## fcc Co
optB86b-vdW results
net spin moment: 1.58 Bohr magnetons per atom
observed: saturation moment per atom = 1.8 μB (fcc)

## rhombohedral SiC [R3m], P = 9 GPa
PET-MAD-S 1.6 (machine-learned potential) results
cell volume per atom: 10.1 Å³ per atom
observed: SiC (P3m1) at ambient pressure: volume = 10.33 Å³/atom (diffraction)

## cubic Li3Au [Fm-3m]
vdW-DF2 results
lowest zone-center optical phonon frequency (negative if imaginary): 156.4 1/cm

## rhombohedral InAlSe3 [R3c]
MACE-MPA-0 (machine-learned potential) results
remark: without LO-TO splitting
highest phonon wavenumber at q = 0 (without LO–TO splitting): 242 1/cm

## orthorhombic FeCoF4 [Cmmm]
DFT (PBE) results
formation energy from the elements: -1.82 eV per atom

## tetragonal Fe4Co3Ni [I4/mmm]
EAM (force field) results
Voigt–Reuss–Hill shear modulus: 61.50 GPa
Young's modulus E in the Hill approximation: 164.9 GPa
elastic modulus C11: 302.1 GPa
elastic modulus C12: 56.33 GPa
elastic modulus C13: 158.8 GPa
elastic modulus C33: 199.5 GPa

## orthorhombic SbFeCTe [Pmn2_1]
r2SCAN meta-GGA results
net spin moment: 0.00 Bohr magnetons per atom

## orthorhombic KCNTe [Pbcm]
r2SCAN meta-GGA results
formation energy from the elements: -0.30 eV per atom

## InGaAlP3 [Imm2]
DFT (PBEsol) results
harmonic mean of the directional hole effective masses: 0.233 m_0

## rhombohedral AuCu3O2 [R-3m]
DFT (PBEsol) results
effective mass of electrons: 0.69 m_0

## PbZrBr6, two-dimensional structure, ε_biax = +1.5% in plane
r2SCAN meta-GGA results
average nearest-neighbor distance ⟨d_NN⟩: 2.694 angstrom
distance between the outermost atomic planes: 3.084 angstrom
minimum first-shell distance around Pb: 3.032 angstrom
longest center-to-vertex distance in the Pb coordination polyhedron: 3.032 angstrom

## orthorhombic MnP, -1.5% strain applied along the [010] axis
DFT (PBE) results
lattice parameter a: 5.199 angstrom
lattice parameter b: 3.107 angstrom
c lattice constant: 5.864 angstrom
calculated density: 6.024 g/cc
average nearest-neighbor distance ⟨d_NN⟩: 2.263 angstrom
minimum first-shell distance around P: 2.263 angstrom
observed: MnP (Pnma): a = 5.26, b = 3.173, c = 5.916 Å (diffraction, on the paper's own axes); unstrained MnP (Pnma): density = 5.71 g/cm³

## Cs4SnTeS3 [Cm], Cm order with 50% unlike pairs
DFT (PBEsol) results
calculated density: 4.034 g/cc
average nearest-neighbor distance ⟨d_NN⟩: 2.965 angstrom

## BaZrSe3 [Pnma]
HSE06 hybrid DFT results
computed direct band gap: 1.055 eV

## hexagonal VReTe4 [P-6m2], P = 3 GPa
rVV10 results
net spin moment: 0.15 Bohr magnetons per atom

## orthorhombic Mg5ZnO6 [Cmmm]
DFT (PBE) results
formation energy from the elements: -2.49 eV per atom

## hexagonal FeTe2 [P6_3/mmc]
DFT-LDA results
net spin moment: 0.64 Bohr magnetons per atom

## tetragonal Pb2TiSnO6 [I4mm]
r2SCAN meta-GGA results
remark: doubtful: it includes the strain energy of another functional's geometry
formation energy from the elements: -2.12 eV per atom

## tetragonal CaMnF4 [I4/mcm], (001) biaxial strain, ε = +1.2%
r2SCAN meta-GGA results
maximum local spin moment: 4.212 μ_B

## cubic Al4SbP3 [P-43m]
DFT (PBE) results
remark: without LO-TO splitting
highest phonon wavenumber at q = 0 (without LO–TO splitting): 401 1/cm

## orthorhombic HfSnSi2O8 [Immm]
RPBE results
harmonic mean of the directional hole effective masses: 1.718 m_0

## HfZrO4 [P-4m2], +3% uniaxial strain along [110], other dimensions held
DFT (PBEsol) results
effective mass of electrons: 0.81 m_0

## tetragonal Pb2HfNbO6 [P4/mmm]
AM05+U results
electronic density of states near the Fermi level (within about 0.2 eV): 0.355 states/eV per atom

## cubic CaScFe4 [F-43m]
MACE-MPA-0 (machine-learned potential) results
B_0: 91 GPa